orthorhombic CaCl2 in Pnnm, No. 58 / DFT-PBEsol / calculated energy gap: 5.28 eV [measured: band gap 10.5 eV (single crystal, XPS and quantum yield)]
As4P3I3 in Cm / r2SCAN+rVV10 / calculated energy gap: 0.00 eV
CuPt-ordered In2PAs, (11-20) face, 10.6 Å film / DFT-HSE06 / calculated energy gap: 1.52 eV
scandium aluminum nitride (ScAlN2) in R3m, No. 160, (11-20) face, 8.2 Å film / DFT-HSE06 / calculated energy gap: 2.83 eV
Pd, (10-10) surface slab, about 9 Å thick, with Cu for the outermost Pd / WC / calculated energy gap: 0.00 eV
In4TeSe2S in Pm, No. 6 / PBE0@PBE / calculated energy gap: 1.56 eV
Cd2SSe in P3m1, No. 156, (11-20) face, 6.3 Å film / AM05 / calculated energy gap: 2.08 eV
CrNbSe2S2, free-standing 2D crystal / PW91 / calculated energy gap: 0.00 eV
Au in Im-3m, (001) surface, 11.6 Å film / PW91 / calculated energy gap: 0.00 eV [measured: bulk Au (Fm-3m): band gap 0 eV (a metal, no gap)]
wurtzite InP, (10-10) face, 14.5 Å film / DFT-PBEsol / calculated energy gap: 0.81 eV [measured: InP (P63mc): band gap 1.42 eV (nanostructure, 300 K, photoluminescence)]
SiGe in Pmna, No. 53, (100) face, 4.0 Å film, hydrogen-capped / HSE06@PBE / calculated energy gap: 2.71 eV [measured: Si0.5Ge0.5 (alloy, amorphous): optical gap 1.43 eV (film, hydrogenated a-Si,Ge:H, about 50 at.% Ge, magnetron sputtered, Tauc plot)]
WMoAs2I2, free-standing 2D crystal / DFT-HSE06 / calculated energy gap: 0.00 eV
Se in Pm-3m / r2SCAN+D4 / calculated energy gap: 0.00 eV [measured: Se (P3121): band gap 1.85 eV (300 K)]
1T-SnSSe, free-standing 2D crystal, 3 layers / DFT (LDA) / calculated energy gap: 0.54 eV [measured: SnSSe (alloy, P-3m1): band gap 1.59 eV (nanostructure, diffuse reflectance)]
tantalum niobium nitride (TaNb2N3) in P-62m, No. 189 / DFT-r2SCAN / calculated energy gap: 0.00 eV
In2GaAs2Sc3N8 in Pm, No. 6 / DFT-r2SCAN / calculated energy gap: 0.46 eV
cadmium mercury zinc sulfide (CdHgZnS3) in P3m1, No. 156, (11-20) face, 4.1 Å film / HSE06@PBE / calculated energy gap: 2.84 eV
TiPBr in P3m1, sheet, 2 layers / DFT (LDA) / calculated energy gap: 0.85 eV
Pb2SeTe in Pmc2_1, No. 26 / AM05 / calculated energy gap: 0.00 eV [measured: PbSe0.5Te0.5 (alloy, Fm-3m): band gap 0.3 eV (300 K, optical gap)]
sodium tantalum niobium oxide (Na2TaNbO6) in R3, No. 146 / DFT-PBE / calculated energy gap: 2.72 eV
ZrO2 in P42/nmc, (100) surface, 3.6 Å film / DFT-PBEsol / calculated energy gap: 3.55 eV [measured: bulk ZrO2 (tetragonal, P42/nmc): band gap 5.8 eV]
KSbSe2 in P2/c, No. 13 / HSE06@PBE / calculated energy gap: 1.80 eV
In2SeS in R3m, sheet, 2 layers / HSE06@PBE / calculated energy gap: 1.85 eV
AlGa3P4 in P-43m / GW (G0W0@PBE) / calculated energy gap: 2.06 eV